LiLa2RuO6 (space group P21/c, No. 14); HSE06@PBE; calculated energy band gap: 2.22 eV
Ce2ZrO6 (space group P-3m1, No. 164), -0.8% (0001) biaxial strain; revPBE; calculated energy band gap: 1.80 eV
PdNi2 (space group C2/c, No. 15); DFT (PBE); calculated energy band gap: 0.00 eV
pre-perovskite PbTiO3, +3.6% (001) biaxial strain; DFT (PBEsol); calculated energy band gap: 2.38 eV
SrCaZr2O6 (space group P4/mmm); HSE06 hybrid DFT; calculated energy band gap: 4.83 eV
Hf3ZrO8 (space group Cmmm); SCAN; calculated energy band gap: 3.94 eV
Al2NP (space group P3m1), +2% biaxial strain in the (0001) plane, other dimensions held; B3LYP; calculated energy band gap: 1.00 eV
GeCSi10 (space group Cm, No. 8), [010], [001] shear strain component = +2.25%; r2SCANh; calculated energy band gap: 0.56 eV
wurtzite MgO (space group P63mc), +1.6% uniaxial strain along [11-20]; GW (G₀W₀@PBE); calculated energy band gap: 5.50 eV; vs measured: unstrained MgO (magnesia, Fm-3m): band gap 7.8 eV
TiWAl (space group P-6m2), at 5 GPa; DFT (PBEsol); calculated energy band gap: 0.00 eV
HfZrTi2O8 (space group C222), +3% uniaxial strain along [010]; DFT (PBE); calculated energy band gap: 2.31 eV
Sn2STe (space group Pm, No. 6), under biaxial strain of +1.5% in the (010) plane, other dimensions fixed; HSE06 hybrid DFT; calculated energy band gap: 0.00 eV
Pb2SeTe (space group R-3m, No. 166); DFT (PBEsol); calculated energy band gap: 0.55 eV; vs measured: PbSe0.5Te0.5 (alloy, Fm-3m): band gap 0.3 eV (300 K, optical gap)
NiPb3P4 (space group I-42m), +2% biaxial strain in the (100) plane; DFT-LDA; calculated energy band gap: 0.00 eV
cubic SrTiO3 (space group Pm-3m, No. 221), pressurized to 20 GPa; HSE06 hybrid DFT; calculated energy band gap: 3.57 eV; vs measured: SrTiO3 (Pm-3m) at ambient pressure: band gap 3.2 eV (powder, photoelectrochemical photocurrent spectrum)
Sn5Cd3O8 (space group Cm, No. 8); PBE+rVV10L; calculated energy band gap: 0.34 eV
AlTaO4 (space group Cmmm, No. 65), pressurized to 15 GPa; DFT-LDA; calculated energy band gap: 1.60 eV
Ba2ZrPbO6 (space group P4/mmm), +3% uniaxial strain along [001]; PBE0@PBE; calculated energy band gap: 2.19 eV
Mg6Zn2CN (space group P4/mmm, No. 123), under biaxial strain of +1.6% in the (100) plane, other dimensions fixed; r2SCAN meta-GGA; calculated energy band gap: 0.00 eV
NdLaBr4, freestanding sheet; HSEsol; calculated energy band gap: 0.00 eV
zinc-blende CdSe; GW (G₀W₀@PBEsol); calculated energy band gap: 1.21 eV; vs measured: band gap 1.71 eV (zinc blende)
GeC (space group R-3m, No. 166); PBE0@PBE (remark: doubtful: differences from other cells or methods may come from unequal k-meshes, smearings or other settings); calculated energy band gap: 1.75 eV
Fe9Pt2Co (space group P4/mmm, No. 123); r2SCAN meta-GGA; calculated energy band gap: 0.00 eV
KAgBrI (space group R3m, No. 160), pressurized to 0.5 GPa; RPBE; calculated energy band gap: 2.36 eV
ZrTiNb4Si12 (space group P2, No. 3); vdW-DF-cx; calculated energy band gap: 0.00 eV
ScNO4 (space group I41/amd, No. 141); WC; calculated energy band gap: 3.37 eV
Ta3NbO10 (space group Amm2, No. 38), -2.4% (001) biaxial strain; HSE06@PBE; calculated energy band gap: 4.86 eV
ZnGa2S4 (space group R3m); rev-vdW-DF2; calculated energy band gap: 0.00 eV
Y2TaNbO8 (space group C2, No. 5); HSE06@PBE; calculated energy band gap: 5.64 eV
LaYO3 (space group P3m1, No. 156), +1.5% strain applied along the [0001] axis; GW (G₀W₀@PBE); calculated energy band gap: 5.72 eV
CdPbSeTe (space group P3m1, No. 156); r2SCAN meta-GGA; calculated energy band gap: 0.93 eV
HfPt3S7Se (space group P3m1, No. 156), pressurized to 4.5 GPa; optB88-vdW; calculated energy band gap: 0.00 eV